DFT results

Formula	Space group	Theory	Remark	Result	observed
KAsSe2	Cc	r2SCAN0	-	E_f -0.75 eV atom⁻¹	-
Cs2NaBiCl6	Fm-3m	r2SCAN meta-GGA	-	cohesive energy (E_c) 3.13 eV atom⁻¹	-
kagome Fe₃Sn₂	-	rVV10	-	lattice constant a 5.356 angstrom; cell length c 19.932 angstrom	a = 5.344, c = 19.845 Å (rhombohedral)
ZrI₃	Pmmn, #59	BLYP	it relaxed far from the starting structure	lattice constant a 6.887 angstrom; unit cell dimension b 22.413 angstrom; cell length c 12.932 angstrom	a = 6.679, b = 12.594, c = 7.292 Å (293 K, diffraction, on the paper's own axes)
wittichenite BiCu₃S₃	-	B3LYP	without LO-TO splitting	top zone-centre optical mode 327 1/cm	BiCu3S3 (P212121): highest zone-centre phonon 331 cm⁻¹ (film, Raman)
C15 GdRh₂	-	r2SCAN meta-GGA	-	cell volume per atom 17.8 A^3/atom	-
MoI2	Cmce	PBE+U	it relaxed far from the starting structure	lattice constant a 18.528 angstrom; unit cell dimension b 12.986 angstrom; cell length c 14.437 angstrom	a = 15.803, b = 12.562, c = 12.562 Å (diffraction, on the paper's own axes)
delafossite CoPdO₂	-	AM05	-	lattice constant a 2.815 angstrom; cell length c 17.617 angstrom	a = 2.83, c = 17.73 Å (3R delafossite, 300 K)